Task: estimate the PBE+U result for Cu₂Cr₃O₇ [P2₁/m].
Answer: a-axis lattice constant 7.404 Å, b-axis length 3.877 Å, c-axis length 9.299 Å and β (conventional cell) 97.60 degrees

Q: What does PBE+D3(BJ) give for Pd₃P₂S₈ [P3̄m1] (+1.5% uniaxial strain parallel to [11̄00])?
A: The static dielectric constant is 8.

Q: What does PET-OMAD-S (machine-learned potential) give for xenotime YPO₄ [I4₁/amd] (remark: without LO-TO splitting)?
A: The highest Γ-point phonon frequency is 1027 cm-1.
As measured, it has a highest zone-centre phonon of 1056 cm⁻¹ (295 K, micro-Raman).

Q: What does PBE+U give for Ca₅Fe₄NO₁₃ [Pm]?
A: The calculated band gap on the k-point mesh, which may exceed the true gap (0 if below 0.1 eV) is 0.66 eV.

Task: estimate the GFN1-xTB (tight binding) result for NbW₂MoS₈ [Imm2] (-1.5% uniaxial strain parallel to [001]).
Answer: calculated electronic band gap 0.0 eV

Q: What does PBE give for ordered Mn₃Al₀.₅Ga₀.₅C [Fm3̄m] (-1.6% uniaxial strain parallel to [111])?
A: The atomic volume is 11 Å³ per atom.

Task: estimate the HSE06@PBE result for ordered Mg₀.₅Zn₀.₅O [Cm].
Answer: calculated E_g^dir 3.643 eV
Experimentally, Mg0.5Zn0.5O (alloy, P63mc) has a band gap of 4.5 eV (film).

Q: What does PBEsol give for KS [P6₃/mmc]?
A: The density is 2.021 g cm⁻³, the average nearest-neighbor distance is 2.670 Å, the a-axis lattice constant is 5.023 Å, the c-axis length is 10.70 Å and the mean bond length between the K site and its 6 nearest neighbours is 3.203 Å.
As measured, KS (P-62m) has a density of 1.95 g/cm³.

Q: What does PBE give for NaScF4 [R-3m]?
A: The atomic volume is 13 Å³ per atom.
Measurements on NaScF4 (P31) find a volume of 12.50 Å³/atom (293 K, diffraction).

Task: estimate the PET-OMat-S (machine-learned potential) result for ordered CdS₀.₅Se₀.₅ [R3̄m].
Answer: atomic volume 22 Å³ per atom

Q: What does PBEsol give for K₆CSe [R3̄m]?
A: The density is 1.566 g cm⁻³, the average nearest-neighbor distance is 3.048 Å, the a-axis lattice constant is 5.293 Å, the c-axis length is 42.68 Å and the average distance from the K site to its first coordination shell is 3.132 Å.

Task: estimate the SevenNet-0 (machine-learned potential) result for Tb₃Al [Pm3̄m].
Answer: atomic volume 27 Å³ per atom